Simulation summary

When CsCdBr3 (P63mc) is measured, the volume is 34.87 Å³/atom (293 K, diffraction). PBE predicts that CsCdBr3 [P63/mmc] has an atomic volume of 37.4 A^3/atom.

r2SCAN gives orthorhombic InLu<sub>2</sub> [Pnma] an atomic volume of 26.3 A^3/atom.

In experiments on UNiSn (F-43m), the volume is 21.74 Å³/atom (diffraction). PBE gives UNiSn [F-43m] an atomic volume of 21.8 A^3/atom.

r2SCAN+U+rVV10 predicts that monoclinic WFeCl<sub>6</sub> [Cc] has an atomic volume of 23.7 A^3/atom.

r2SCAN predicts that monoclinic NaGeB<sub>3</sub> [Cm] has an atomic volume of 12.4 A^3/atom.

r2SCAN predicts that orthorhombic CdNa<sub>2</sub>Se<sub>2</sub> [Pbcn] has an atomic volume of 26.9 A^3/atom.

r2SCAN+U predicts that monoclinic Ni<sub>3</sub>NaO<sub>6</sub> [Cm] has an atomic volume of 11.5 A^3/atom.

PBE gives OsSi2 [Fm-3m] an atomic volume of 15.6 A^3/atom.